Simulation summary

We ran DFT (r2SCAN) on a random wurtzite Ga0.75Al0.25N alloy and found that its lattice constant a is 3.164 Å, its lattice constant c is 5.140 Å, its mean Al-N bond length is 1.896 Å and its mean Ga-N bond length is 1.947 Å.
When yttrium-substituted ZrO$_{2}$ in the ferroelectric o-phase (Pca21) with a cation doping level of 12.5%, a compensating vacancy concentration of 3.12% of O sites and sequential dopant filling of adjacent (001) cation layers (variable-cell relaxation to zero stress, Zr$_{28}$Y$_{4}$O$_{62}$ supercell) is calculated with r2SCAN+rVV10 (remark: the polar phase is strongly distorted), the lattice constant a is 5.233 Å, the lattice constant b is 5.115 Å and the lattice constant c is 5.142 Å.
We ran DFT (r2SCAN) on copper dialuminide (CuAl$_{2}$) (I4/mcm) and found that its lattice constant a is 6.001 Å and its lattice constant c is 4.801 Å. When it is measured, a = 6.066, c = 4.874 Å (θ (tetragonal)).
When lanthanum aluminum germanide (LaAlGe) (I4$_{1}$md) is calculated with DFT (r2SCAN), the lattice constant a is 4.380 Å and the lattice constant c is 14.757 Å. Experimentally, LaAlGe (I41md) has a = 4.334, c = 14.81 Å (LaPtSi-type tetragonal, single crystal, 250 K, single-crystal x-ray diffraction).
We ran r2SCAN+rVV10 on perovskite BaTiO3 ((111) film at -2% biaxial strain, space group R3m, pseudocubic axes a ≤ b ≤ c) (remark: not checked against measurements) and found that its lattice constant a is 3.965 Å, its lattice constant b is 3.965 Å, its lattice constant c is 3.965 Å, its volume per formula unit is 62.29 Å³, its mean bond angle at the anions that join octahedra is 173.4 degrees and its largest deviation of a cell angle from 90° is 1.1 degrees.
We ran DFT (PBEsol) on the rutile polymorph of TiO$_{2}$ (film orientation: (111), imposed fraction of misfit to IrO$_{2}$: 25%, space group: C2/m, axes: ideal rutile with a ≤ b) (remark: not checked against measurements; its symmetry isn't settled) and found that its lattice constant a is 4.583 Å, its lattice constant b is 4.583 Å, its lattice constant c is 2.947 Å, its volume per formula unit is 30.95 Å³ and its largest deviation of a cell angle from 90° is 0.5 degrees.
We ran DFT (LDA) on B3-type GaN:Zr with cation-site occupancies of 18.8% Zr and 6.25% compensating vacancies (σ = 0, single SQS configuration, Ga$_{36}$Zr$_{9}$N$_{48}$) (remark: not checked against measurements) and found that its lattice constant a is 4.523 Å.
When LaPd2Si2 (I4/mmm) is calculated with DFT (r2SCAN), the lattice constant a is 4.294 Å and the lattice constant c is 9.924 Å. In experiments on it, a = 4.284, c = 9.862 Å (ThCr2Si2-type tetragonal, powder X-ray diffraction).